## Cu₂HgSnTeS₃ (Cm), free holes
r2SCAN with spin–orbit coupling results
remark: The undoped crystal's own electrons and holes change the coefficient by 10 μV/K or more up to 10¹⁹ per cm³ at 300 K, up to 10²⁰ at 600 K and up to 10²⁰ at 900 K, and the second set's often at heavier doping and lower temperature too. Those values, of which some even have their sign reversed, hang on the gap, and on giving electrons and holes the same relaxation time. r2SCAN usually makes a gap too narrow. HSE06 gives these bands a gap of 0.51 eV
(PF/τ)_max (300 K, abs(S) ≥ 100 μV/K): 12 ×10¹⁰ W/(m K² s)

## nickel sulfate (P2₁/m), calculated at 300 K
r2SCAN+U+rVV10 results
3rd-order/2nd-order force ratio in percent for thermal displacements with classical statistics: 13
Γ_4ph as a percentage of Γ_total for heat-carrying phonons: 8
percentage contribution of tunneling to thermal conductivity: 3

## AgBiOF₂ (Cmcm), calculated at 300 K
r2SCAN meta-GGA results
κL along a: 2.4 W/m·K
κph ∥ b: 1.2 W/m·K
lattice part of the thermal conductivity along c: 2.2 W/m·K

## dicalcium aluminate (Fmmm), mobile electrons
r2SCAN with spin–orbit coupling results
max. power factor/τ (T = 300 K): 2.8 ×10¹⁰ W/(m K² s)
max. power factor/τ (T = 600 K): 7.8 ×10¹⁰ W/(m K² s)
max. power factor/τ (T = 900 K): 14 ×10¹⁰ W/(m K² s)

## MgZn₂O₃ (Imm2), mobile electrons
HSE06 with spin–orbit coupling results
thermopower at 900 K for a doping level of 1e+18 cm⁻³: -482 uV/K
thermopower at 900 K for a doping level of 1e+19 cm⁻³: -286 uV/K
thermopower at 900 K for a doping level of 1e+20 cm⁻³: -117 uV/K

## SrAlSi₅O₂N₇ (P1)
r2SCAN meta-GGA results
remark: signs depend on the cell's orientation
linear EO (Pockels) coefficient r51: 0.35 pm/V
linear EO (Pockels) coefficient r13: 0.34 pm/V
linear EO (Pockels) coefficient r21: 0.28 pm/V
linear EO (Pockels) coefficient r41: 0.21 pm/V
linear EO (Pockels) coefficient r53: 0.16 pm/V
linear EO (Pockels) coefficient r43: -0.13 pm/V

## FeHfSbO₆ (P4₂nm)
r2SCAN+U results
remark: without LO-TO splitting
maximum zone-center phonon frequency (no LO-TO splitting): 796 cm-1

## Pr₄NS₃Cl₃ (P6₃mc)
r2SCAN meta-GGA results
average volume per atom: 24.2 Å³/atom
measured: volume 23.27 Å³/atom (diffraction)